Simulation summary

At the GGA-PBEsol level, cubic Sr₂TiAlO₆ (space group Fm3̄m) shows a bulk modulus of 173 GPa. According to RS-DDH, monoclinic BiTeI (bismuth telluroiodide) (space group C2/m) has a computed smallest direct gap of 1.712 eV. Experimentally, BiTeI (P-3m1) has a band gap of 0.38 eV. According to rVV10, alpha-arsenic telluride (-1% biaxial strain in the (001) plane) has a lowest optical phonon at the zone centre (negative if imaginary) of 37.66 cm⁻¹. At the GGA-PBEsol level, Al5P4As (space group Imm2) (remark: without LO-TO splitting) shows a top optical phonon of 443 cm-1. According to optB88-vdW, trigonal ordered Hf₀.₅Zr₀.₅S₁.₅Te₀.₅ (space group P3m1) has a lowest optical phonon at the zone centre (negative if imaginary) of 35.49 cm⁻¹. According to HSE, orthorhombic MoP₂ (molybdenum diphosphide) (space group Cmc2₁) (-2% biaxial strain in the (100) plane) has a computed band gap of 0.00 eV. In experiments on unstrained MoP2 (orthorhombic Cmc21), the band gap is 0 eV (metallic, no gap). According to r2SCAN+D3(BJ), Hf2PtSe3STe2 (space group Cm) (+3% biaxial strain in the (001) plane) has a longest distance from Te to its first shell of neighbours of 2.943 Å and a strain normal to the (001) plane of -2.059 %. At the GGA-PBEsol level, monoclinic TaMoW₂ (space group P2/m) (remark: without LO-TO splitting) shows a top optical phonon of 240 cm-1.